CrB-type YSi; hybrid DFT (HSE06); atomic volume 21.5 A^3/atom
NaAsS2 [P21/c], at the r²SCAN equilibrium geometry; DD-RSH-CAM with spin-orbit coupling; computed minimum direct band gap 2.55 eV; vs experiment: band gap 2.23 eV
fluorite UO2, r2SCAN+U relaxed structure; B3LYP; computed minimum direct band gap 2.62 eV; vs experiment: band gap 1.87 eV (approximate value)
LuCo3B2 [P6/mmm]; RPBE; formation energy per atom -0.48 eV per atom